First-principles data

Formula	Symmetry	experiment	Theory	Result
Cs2P2S6	Immm	-	r²SCAN with independent particles and HSE06's gap	Abbe number 14.7; spread of the onset of absorption between polarisations 0.29 eV; electronic permittivity by independent particles 4.15; limiting solar efficiency of a film 500 nm thick 4.1 %; absorption coefficient at 589 nm 0.00 per μm
PbTi2O6	Pbcn, No. 60	-	r²SCAN with independent particles and HSE06's gap	Abbe number 15.9; spread of the onset of absorption between polarisations 0.11 eV; electronic permittivity by independent particles 5.70; limiting solar efficiency of a film 500 nm thick 0.9 %; absorption coefficient at 589 nm 0.00 per μm
scheelite-type CaMoO4	-	-	r²SCAN with independent particles and HSE06's gap	Abbe number 31.2; spread of the onset of absorption between polarisations 0.16 eV; electronic permittivity by independent particles 4.10; limiting solar efficiency of a film 500 nm thick 0.0 %; absorption coefficient at 589 nm 0.00 per μm
Ga3O3N	R-3m, No. 166	-	r²SCAN+rVV10 with independent particles and HSE06's gap	Abbe number 37.6; spread of the onset of absorption between polarisations 0.24 eV; electronic permittivity by independent particles 4.05; limiting solar efficiency of a film 500 nm thick 0.0 %; absorption coefficient at 589 nm 0.00 per μm
Rb2NaNbS4	Fddd, No. 70	-	r²SCAN+rVV10 with independent particles and HSE06's gap	Abbe number 12.3; spread of the onset of absorption between polarisations 0.18 eV; electronic permittivity by independent particles 3.99; limiting solar efficiency of a film 500 nm thick 1.0 %; absorption coefficient at 589 nm 0.00 per μm
CaMg2H6	P4/mmm, No. 123	-	r²SCAN+rVV10 with independent particles and HSE06's gap	Abbe number 20.3; spread of the onset of absorption between polarisations 2.11 eV; electronic permittivity by independent particles 3.40; limiting solar efficiency of a film 500 nm thick 1.1 %; absorption coefficient at 589 nm 0.00 per μm
Mg2RuH6	Fm-3m, No. 225	-	r²SCAN with independent particles and HSE06's gap	Abbe number 31.6; spread of the onset of absorption between polarisations 0.00 eV; electronic permittivity by independent particles 4.74; limiting solar efficiency of a film 500 nm thick 0.0 %; absorption coefficient at 589 nm 0.00 per μm
YAlGeO5	Pbam, No. 55	-	r²SCAN with independent particles and HSE06's gap	Abbe number 60.9; spread of the onset of absorption between polarisations 0.23 eV; electronic permittivity by independent particles 3.41
Zn2SnO4	R-3, No. 148	Zn2SnO4 (Fd-3m): electronic permittivity 4.13 (film, optical reflectance)	r²SCAN with independent particles and HSE06's gap	Abbe number 21.2; spread of the onset of absorption between polarisations 0.12 eV; electronic permittivity by independent particles 3.57; limiting solar efficiency of a film 500 nm thick 3.2 %; absorption coefficient at 589 nm 0.00 per μm
Zr3O3N2	Cmcm, No. 63	-	r²SCAN+rVV10 with independent particles and HSE06's gap	Abbe number 23.2; spread of the onset of absorption between polarisations 0.30 eV; electronic permittivity by independent particles 5.09; limiting solar efficiency of a film 500 nm thick 0.0 %; absorption coefficient at 589 nm 0.00 per μm
Cs2BeO2	P2_1/c, No. 14	-	r²SCAN+rVV10 with independent particles and HSE06's gap	Abbe number 36.6; spread of the onset of absorption between polarisations 0.42 eV; electronic permittivity by independent particles 3.10; limiting solar efficiency of a film 500 nm thick 0.0 %; absorption coefficient at 589 nm 0.00 per μm
CaGeO3 wollastonite	-	-	r²SCAN with independent particles and HSE06's gap	Abbe number 50.3; spread of the onset of absorption between polarisations 0.14 eV; electronic permittivity by independent particles 2.84; limiting solar efficiency of a film 500 nm thick 0.0 %; absorption coefficient at 589 nm 0.00 per μm
orthorhombic MgGeN2	Pna21	-	r²SCAN with independent particles and HSE06's gap	Abbe number 31.4; spread of the onset of absorption between polarisations 0.24 eV; electronic permittivity by independent particles 4.37; limiting solar efficiency of a film 500 nm thick 0.0 %; absorption coefficient at 589 nm 0.00 per μm
KAlMo2O8	P-3m1, No. 164	-	r²SCAN with independent particles and HSE06's gap	Abbe number 31.8; spread of the onset of absorption between polarisations 0.10 eV; electronic permittivity by independent particles 3.31; limiting solar efficiency of a film 500 nm thick 0.0 %; absorption coefficient at 589 nm 0.00 per μm